Computed values

crystal; symmetry; functional; result; experiment
ordered KBr0.75Cl0.25; Pm-3m; PBEsol; "density ρ 2.623 g/cc; average distance from each atom to its closest neighbor 3.244 angstrom; lattice parameter along the a axis 6.488 angstrom; mean Cl–neighbor distance (6 nearest neighbors) 3.244 angstrom; mean Br–neighbor distance (6 nearest neighbors) 3.244 angstrom"; -
CsCl-type YTl; Pm-3m; PBEsol; "density ρ 9.329 g/cc; average distance from each atom to its closest neighbor 3.237 angstrom; lattice parameter along the a axis 3.737 angstrom; average distance from the Tl site to its 8 nearest neighbors 3.237 angstrom"; a = 3.751 Å (diffraction)
RbInSe2 (rubidium indium diselenide); R-3m; PBEsol; "density ρ 5.259 g/cc; average distance from each atom to its closest neighbor 2.937 angstrom; lattice parameter along the a axis 4.082 angstrom; unit-cell parameter c 23.52 angstrom; average distance from the Rb site to its 6 nearest neighbors 3.385 angstrom"; -
B2 CaCd; Pm-3m; PBEsol; "density ρ 4.728 g/cc; average distance from each atom to its closest neighbor 3.264 angstrom; lattice parameter along the a axis 3.769 angstrom; average distance from the Ca site to its 8 nearest neighbors 3.264 angstrom"; a = 3.83 Å (bcc)
PdAgSnSb; P3m1; PBEsol; "density ρ 8.818 g/cc; average distance from each atom to its closest neighbor 2.735 angstrom; lattice parameter along the a axis 4.220 angstrom; unit-cell parameter c 5.552 angstrom; average distance from the Ag site to its 8 nearest neighbors 2.864 angstrom"; -
CSi3; P3m1; r2SCAN; "density ρ 2.717 g/cc; average distance from each atom to its closest neighbor 2.026 angstrom; lattice parameter along the a axis 3.404 angstrom; unit-cell parameter c 5.863 angstrom; average distance from the C site to its 4 nearest neighbors 2.010 angstrom"; -
B2 RhAl; Pm-3m; PBEsol; "density ρ 8.215 g/cc; average distance from each atom to its closest neighbor 2.574 angstrom; lattice parameter along the a axis 2.972 angstrom; average distance from the Rh site to its 8 nearest neighbors 2.574 angstrom"; density 8.1 g/cm³ (X-ray), a = 2.99 Å (CsCl type)
YKS2; R-3m; PBEsol; "density ρ 3.183 g/cc; average distance from each atom to its closest neighbor 2.842 angstrom; lattice parameter along the a axis 3.995 angstrom; unit-cell parameter c 21.76 angstrom; average distance from the Y site to its 6 nearest neighbors 2.737 angstrom"; a = 4.022, c = 21.884 Å (293 K, diffraction)